Task: estimate the PBE+U result for orthorhombic AuCoSnF7 (Cmcm).
Answer: magnetic moment 0.00 μB/atom

Task: estimate the DFT-PBE result for Co6CrGe6 (P6/mmm).
Answer: magnetic moment 0.00 μB/atom

Q: What does PBE+U give for hexagonal GdMn6Sn6 (P6/mmm)?
A: The magnetic moment is 0.45 μB/atom.
Measurements on it find a saturation moment per atom of 0.4692 μB (magnetization).

Q: What does PBE+U give for Mn4V2O13 (Fmmm)?
A: The magnetic moment is 0.63 μB/atom.

Q: What does DFT-PBEsol give for B20 MnSi (P213)?
A: The magnetic moment is 0.51 μB/atom.
As measured, it has a saturation moment per atom of 0.2 μB (below Curie temperature).

Task: estimate the DFT-r2SCAN result for rhombohedral K2SrMn2F8 (R-3m).
Answer: magnetic moment 0.00 μB/atom

Q: What does DFT-r2SCAN give for orthorhombic Mn2NiGaAl4 (Pmmm)?
A: The magnetic moment is 0.71 μB/atom.

Q: What does DFT-PBEsol give for fcc cobalt?
A: The magnetic moment is 1.63 μB/atom.
Experiment gives Co (Fm-3m) a saturation moment per atom of 1.7 μB (close-packed cubic).

Q: What does DFT-PBEsol give for rhombohedral SbFeO3 (R3c) (-0.5% (0001) biaxial strain)?
A: The magnetic moment is 0.00 μB/atom.

Q: What does DFT-PBE give for rhombohedral CrCdTe2 (R3m) (at the lattice parameters of CrMnTe2)?
A: The magnetic moment is 1.00 μB/atom.

Q: What does BLYP give for monoclinic nickel tungstate (+1.2% uniaxial deformation along [100])?
A: The magnetic moment is 0.33 μB/atom.

Q: What does DFT (LDA) give for Fe6PtNi (P4/mmm) (-2.25% biaxial strain in the (110) plane, other dimensions held)?
A: The magnetic moment is 2.04 μB/atom.

Task: estimate the WC result for L10 iron platinum (P4/mmm) (+0.8% (001) biaxial strain).
Answer: magnetic moment 1.62 μB/atom
In the lab, unstrained FePt (P4/mmm) shows a net moment of 1.7 μB/atom.

Task: estimate the WC result for cubic Ni2VSb (Fm-3m).
Answer: magnetic moment 0.40 μB/atom

Task: estimate the revPBE result for rhombohedral AlFe3O6 (R3).
Answer: magnetic moment 0.50 μB/atom

Task: estimate the DFT-PBE result for orthorhombic Sr2VSi3 (Fddd).
Answer: magnetic moment 0.00 μB/atom